Calculated properties

Measurements on NpCl3 (P63/m) find a volume of 25.36 Å³/atom (diffraction).
Q: What does GGA-PBEsol give for NpCl3 (P63/m)?
A: The atomic volume is 24.1 Å³/atom.

Task: estimate the HSE06+D3 result for Sn2PtS3Se3 (P3m1) (+0.8% biaxial strain in the (0001) plane).
Answer: computed Eg (direct) 1.956 eV, E_strained − E_unstrained 1.493 meV/atom and average in-plane stress (tensile positive) 1.300 GPa

Task: estimate the r²SCAN result for Nb4GaTe8 (F-43m).
Answer: computed band gap 0.00 eV

Q: What does GGA-PBEsol give for MgAg2TeSe4 (Imma) (-0.5% biaxial strain in the (010) plane)?
A: The atomic volume is 21.5 Å³/atom.

Task: estimate the GGA-PBEsol result for CsLiAgF6 (P-31c) (remark: doubtful: the average over energy may be far from the value at the Fermi level itself, and can even change the other way).
Answer: DOS near EF (about ±0.4 eV) 0.603 states/eV per atom

Task: estimate the GGA-PBEsol result for Rh5Al3 (Cmmm) (+2% biaxial strain in the (010) plane).
Answer: atomic volume 13.7 Å³/atom

Task: estimate the TASK result for MgGa2SSe3 (P1).
Answer: hole effective mass (harmonic mean over directions) 0.749 m0

Q: What does PBE0 give for Ag2SiSeTe2 (Cmc21) (-0.8% biaxial strain in the (100) plane)?
A: The computed Eg (direct) is 2.150 eV.

Q: What does HSE03 give for BSiAsN4 (R3)?
A: The computed band gap is 5.14 eV.

Q: What does LDA give for SnPt3S8 (C2/m) (+1.2% biaxial strain in the (100) plane)?
A: The conduction-band effective mass is 0.38 m0.

In experiments on unstrained YbPt (Pnma), the volume is 20.63 Å³/atom (diffraction).
Task: estimate the HSE06 result for YbPt (Pm-3m) (-1.2% biaxial strain in the (111) plane).
Answer: atomic volume 20.9 Å³/atom

Task: estimate the r²SCAN result for TaPd (Pm-3m).
Answer: volumetric mass density 14.42 g/cc, average nearest-neighbor distance ⟨dNN⟩ 2.780 Å, a 3.210 Å and shortest Pd nearest-neighbor distance 2.780 Å

Task: estimate the r2SCAN+D3(BJ) result for Pt5PdS12 (C2/m) (+1.6% uniaxial strain along [100]) (remark: doubtful).
Answer: hole effective mass (harmonic mean over directions) 1.635 m0

Q: What does rSCAN give for RbPbP (P63mc)?
A: The hole effective mass (harmonic mean over directions) is 0.484 m0.

Q: What does SevenNet-l3i5 (machine-learned potential) give for RuNiAu5Al (Pmm2)?
A: The atomic volume is 16.3 Å³/atom.

Q: What does optPBE-vdW give for Fe12Ga2SiGe (I4/mmm) (spins ferromagnetic)?
A: The DOS near EF (about ±0.4 eV) is 0.959 states/eV per atom, the spin polarization near the Fermi level is -11.94 % and the max. atomic spin moment ms is 2.478 μB.